| formula | space group | measured | functional | V/N [Å3/atom] |
|---|---|---|---|---|
| HgIn₂Te₄ | I4̄2m | HgIn2Te4 (I-4): volume 33.81 Å³/atom (diffraction) | revTPSS | 35.3 |